First-principles data

formula & space group & case & experiment & theory & remark & result \\
\hline
Sr3NiCu2(001) surface & C2/m & - & - & RPBE & - & dissociative adsorption barrier of gas-phase NH3 (RPBE) 0.82 eV; DFT-RPBE NH3 dissociation barrier relative to the adsorbed molecule 1.26 eV; RPBE transition-state energy for NH3 dissociation 0.82 eV; RPBE E_ads(NH3, molecular) -0.44 eV; DFT-RPBE energy of side-by-side NH3 dissociation products -0.96 eV \\
H|Si2|Cl at +1% strain with 12.5×10¹² holes per cm² & - & - & - & r²SCAN & - & voltage on the gate -1.36 V; capacitive equivalent thickness 1.74 nm \\
40 µm of 2H-GaN, doped to 1e16 cm⁻³ & - & - & - & GGA-PBEsol & - & mixing enthalpy ΔH_mix relative to the binaries 0.0 meV per atom \\
RbLuMo2O8 & P-3m1 & - & - & r²SCAN & - & electron self-trapping energy 0.70 eV; electron polaron level depth (E_CBM − ε_pol) 1.82 eV; Mo-centered electron polaron level depth 1.82 eV \\
LiScBi & P4/nmm & - & - & r²SCAN+rVV10 & the magnetic order is undecided & highest magnetic moment on any atom 0.55 μB; saturation magnetic polarisation Js 0.14 T; abs((N_↑ − N_↓)/(N_↑ + N_↓)) at EF 52 %; lowest energy among non-FM spin configurations, referenced to FM 1 meV per magnetic atom \\
Cs3BiCl6 & P21/c & - & Cs3BiCl6 (C2/c): volume 36.04 Å³/atom (diffraction) & r²SCAN+rVV10 & - & volume per atom 37.9 Å^3/atom \\
rocksalt SrPo & - & Na_Sr defect & - & the study of a defect (r²SCAN+rVV10, against HSE06's band edges, with one trapped carrier's self-interaction removed) & - & E_f(defect) at EF = (EV + EC)/2 for the most favorable chemical potentials -0.06 eV \\
germanium with boron and phosphorus concentrations of 10^19.9 and 10^16 cm⁻³ respectively, grown at 900 °C under a hydrogen partial pressure of 10^−4 bar and post-annealed at 600 °C & - & - & - & VASP (PBEsol with hybrid band edges) & - & log10 of the hole concentration in cm⁻³ 19.90; EA − EV 0.00688 eV; log₁₀(compensating charge density/cm⁻³) 15.99; supersaturation expressed as a chemical potential difference 0.378 eV \\
MoBS3 & P-3m1 & - & - & HSE & - & computed min. direct gap 2.37 eV \\
TlTe & Fm-3m & - & TlTe (tetragonal, I4/mcm): density 8.42 g/cm³ & GGA-PBE & - & density 8.22 g cm⁻³; E_compound − E_competing phases 81 meV per atom; E_coh 2.37 eV/atom; D(EF) 0.58 per eV per atom \\
Pb5Sn2Te8 & P-3m1 & - & - & r²SCAN & - & density 7.47 g cm⁻³; E_compound − E_competing phases 33 meV per atom; E_coh 2.96 eV/atom; D(EF) 0.45 per eV per atom \\
LiTl2InCl6 & I4/m & - & - & r²SCAN+rVV10 & - & dimensionless Fröhlich parameter α (electrons) 4.74; electron Fröhlich polaron binding energy E_pol 116.6 meV; ε_static (polaron model input) 18.4; mean longitudinal optical phonon energy ħω_LO 23 meV \\
SnS, doped with 10^18.68 cm⁻³ Na, grown at 340 °C with anion share 1 & - & - & - & HSE (33% exact exchange) defect energies in mass action & - & log10 of the hole concentration in cm⁻³ 18.71; log₁₀(compensating charge density/cm⁻³) 12.38; supersaturation expressed as a chemical potential difference -0.128 eV \\
diamond (111) terminated with 2/3 H and 1/3 OH under −1.5% strain & - & - & - & GGA-PBEsol & - & ΔE_graft 0.309 eV per site \\
rhombohedral CsGeCl3 & R3m & gap: HSE06, wavelength: 589, thickness: 500 & - & r²SCAN+rVV10 with independent particles and HSE06's gap, where absorption reaches 1 per μm & - & photon energy at which the absorption coefficient reaches 1 μm⁻¹ 2.45 eV \\
Zr3Si5 on Si, 1/3 In in plane 1, doped to 2.5 × 10²⁰ cm⁻³ & - & - & - & VASP (PBE) & - & electron SBH 0.0919 eV; penetration of EF into the bands of the slab 0.00 eV; log₁₀(p-type contact resistivity ρc) -8.42 Ω cm² \\
InAs, doped with 10^18.85 cm⁻³ Be, grown at 900 °C with anion share 0.54 & - & - & - & VASP (PBEsol) & - & log10 of the hole concentration in cm⁻³ 18.88; EA − EV 0.0147 eV; supersaturation expressed as a chemical potential difference -0.585 eV \\
Au3TaTe4 & P-43m & - & - & HSE & - & computed bandgap energy 1.75 eV \\
LaMgNi4 & F-43m & - & - & r²SCAN+rVV10 & - & total magnetic moment per atom 0.12 Bohr magnetons per atom \\
LiCuSb & F-43m & - & - & r²SCAN & - & volume per atom 18.1 Å^3/atom \\
Σ5(310) grain boundary of tantalum doped with two boron atoms & - & - & - & VASP (PBEsol) & - & grain boundary energy (GBE) -1.49 J/m^2; excess free volume per unit boundary area 0.417 Å \\
BaCuSb(10-10) surface & P63/mmc & - & - & r²SCAN & - & ionization potential (IP) 3.41 eV \\
LiYPtSn & F-43m & - & - & r²SCAN & - & volume per atom 18.8 Å^3/atom \\
Hf7N8 & R-3m & - & - & r²SCAN & - & total magnetic moment per atom 0.00 Bohr magnetons per atom \\
Si: silicon with 2 O and 1 Si added, structure 139d8d & - & - & - & our DFT code (PBEsol) & - & ΔE vs. initial structure -0.03 eV \\
Sr3Be4N4Te & P4/nbm & - & - & r²SCAN & - & electronic part of the relative permittivity at the r²SCAN level 5.35 \\
PtPb2(100) surface & I4/mcm & - & - & RPBE & - & H adsorption energy (RPBE) 0.09 eV; CO adsorption energy (RPBE) -0.32 eV; energy of adsorption of H minus that of CO using the Hammer–Hansen–Nørskov revised PBE (RPBE) functional 0.41 eV \\
LaMg2PdSi(001) surface & I4/mmm & - & - & r²SCAN & - & surface energy γ 0.58 J/m^2 \\
GaSe grown at 900 °C and anion share 0.8 with Zn and Te doping concentrations of 10^17.9 and 10^20.7 cm⁻³ & - & - & - & our DFT code (r²SCAN) & - & log10 of the hole concentration in cm⁻³ 17.22; supersaturation expressed as a chemical potential difference -0.159 eV \\
HfO2: monoclinic HfO2 with 1 C, 1 N and 1 H added, and 1 O removed, structure 2ca0b9 & - & - & - & our DFT code (PBEsol) & - & ΔE vs. initial structure -5.58 eV \\
Ra3W2O9 & P63/mmc & - & - & r²SCAN & - & total magnetic moment per atom 0.00 Bohr magnetons per atom \\
AcRhGe(201) surface & Pnma & - & - & r²SCAN & - & surface energy γ 0.90 J/m^2 \\